Compound  Space group  Case  Method  Remark  Result  measured
Y$_3$Si$_6$N$_{11}$  P4bm  -1.5% equibiaxial strain in (110)  HSE06@PBE  -  computed band gap 4.4 eV  -
perovskite LaLuO$_3$  -  uniaxial strain ε = +2% along [001]  PBE0@PBE  -  computed band gap 8.2 eV  unstrained LaLuO3 (perovskite, Pnma): optical gap = 5.6 eV
InTe  R3m  +1.2% biaxial strain in the (0001) plane  PBE+D3(BJ)  -  energy relative to the unstrained cell 1.476 meV/atom; mean in-plane stress, positive in tension 0.683 GPa  -
SiAl$_6$  C2/m  using the GaAl$_6$ cell parameters  PBEsol  -  mean distance to the nearest neighbour 2.815 Å; mean distance from the Si site to its 12 nearest neighbours 2.825 Å  -
SrCaTa$_2$O$_6$  I$\bar{4}$2m  -  PBEsol  -  formation energy -3.0 eV/atom  -
SnGeTi₂O₈  Pmmm  +0.8% uniaxial strain along [001]  PBEsol  -  lattice constant a 2.975 Å; lattice constant b 6.532 Å; lattice constant c 6.588 Å; density 5.384 g/cm³; mean distance to the nearest neighbour 1.946 Å; shortest distance from Ge to its first shell of neighbours 1.914 Å  -
Cs$_6$MnGe$_2$O$_8$  P$\bar{1}$  -  PBE+U  -  formation energy -2.0 eV/atom  -
half-Heusler TiPtGe  F$\bar{4}$3m  uniaxial strain ε = +1.6% along [001]  PBE  -  energy relative to the unstrained cell 1.435 meV/atom; uniaxial stress, positive in tension 1.651 GPa  -
Zn$_3$TeO$_6$  R3  -1.2% equibiaxial strain in (0001)  HSE06@PBE  -  computed band gap 3.1 eV  -
SnSi$_2$O$_6$  C222  -  optB88-vdW  -  electron effective mass 0.62 m_e  -
Ga$_2$AlBP$_4$  P3m1  -  PBEsol  -  density 3.474 g/cm³; mean distance to the nearest neighbour 2.210 Å; lattice constant a 3.673 Å; lattice constant c 12.32 Å; mean distance from the P site to its first shell of neighbours 2.264 Å  -
InGa$_3$P$_4$  P3m1  -  SCAN  doubtful: it includes the strain energy of another functional's geometry  formation energy -0.4 eV/atom  -
Hf$_2$TiSiO$_8$  I$\bar{4}$m2  -  HSE06  -  computed band gap 5.6 eV  -
YFeSi  P4/nmm  -  PBEsol  -  density 5.583 g/cm³; mean distance to the nearest neighbour 2.487 Å; lattice constant a 3.992 Å; lattice constant c 6.451 Å; mean distance from the Fe site to its 4 nearest neighbours 2.304 Å  c = 6.8 Å (powder)
Cu$_2$ZnSnS$_4$  I$\bar{4}$  uniaxial strain ε = +1.5% along [001]  PBE  -  energy relative to the unstrained cell 0.721 meV/atom; uniaxial stress, positive in tension 0.756 GPa  -
sulvanite-type Cu$_3$VTe$_4$  -  -  MACE-MPA-0+D3(BJ) (machine-learned potential)  -  volume 24 Å³/atom  -
chalcopyrite InGaP2  I-42d  -3% biaxial strain in the (001) plane  PBEsol  -  volume 22 Å³/atom  -
Pb$_3$Co$_2$Si$_4$O$_{14}$  C2  -  r2SCAN  -  largest spin moment on one atom 2.930 μB  -
Ti$_2$NbTa$_2$C$_5$  R3m  -  PBEsol  -  lattice constant a 3.108 Å; lattice constant c 37.93 Å; density 9.588 g/cm³; mean distance to the nearest neighbour 2.187 Å; shortest distance from Ti to its first shell of neighbours 2.169 Å; longest distance from Ti to its first shell of neighbours 2.182 Å  -
3C-SiC  F-43m  -  HSE06@PBE  -  computed band gap 2.3 eV  band gap = 2.2 eV (β (cubic, diamond-type))
Ta$_2$NbCN$_2$  Pm  -  r2SCAN  -  density of states within about 0.2 eV of the Fermi level 0.210 states/eV per atom  -
PtPd$_5$Ge$_2$Si  Pm  uniaxial strain ε = -2% along [100]  PET-OMat-S (machine-learned potential)  -  energy relative to the unstrained cell 1.865 meV/atom; uniaxial stress, positive in tension -1.980 GPa  -
Ga$_4$Al$_4$As$_7$Sb  Pm  ε = -3% along [001], all other strain components zero  PBEsol  -  hole mass (harmonic mean over directions) 0.158 m_e; energy relative to the unstrained cell 9.387 meV/atom; uniaxial stress, positive in tension -4.233 GPa  -
MgZn$_3$O$_4$  P3m1  -0.8% equibiaxial strain in (0001)  GW (G0W0@PBEsol)  -  computed band gap 2.5 eV  Mg0.25Zn0.75O (alloy, wurtzite, P63mc): band gap = 3.8 eV (film, 300 K, optical absorption)
Sr$_3$Nb$_2$TiO$_9$  P$\bar{3}$m1  uniaxial strain ε = -0.75% along [0001]  MACE-MPA-0 (machine-learned potential)  -  energy relative to the unstrained cell 0.426 meV/atom; uniaxial stress, positive in tension -1.383 GPa  -
SnSi$_5$C$_6$  P3m1  -  PET-OMat-S (machine-learned potential)  -  formation energy 0.0 eV/atom  -
LaTiO$_2$S  P4/mmm  -  PBE  -  volume 15 Å³/atom  -
HfZr3  P63/mmc  -  BLYP  -  density of states within about 0.2 eV of the Fermi level 0.952 states/eV per atom  -
wurtzite MgSe  -  -  PET-OMAD-S (machine-learned potential)  -  volume 26 Å³/atom  -
CdBr$_2$  -  sheet  PBE0@PBE  -  electron affinity 3.1 eV  -
MgGeN$_2$  P3m1  -  SevenNet-l3i5 (machine-learned potential)  -  volume 12 Å³/atom  -
GaInO3  Cm  -  PBE0@PBE  -  computed smallest direct gap 3.576 eV  GaInO3 (β-Ga2O3 type, C2/m): band gap = 3.3 eV (approximate)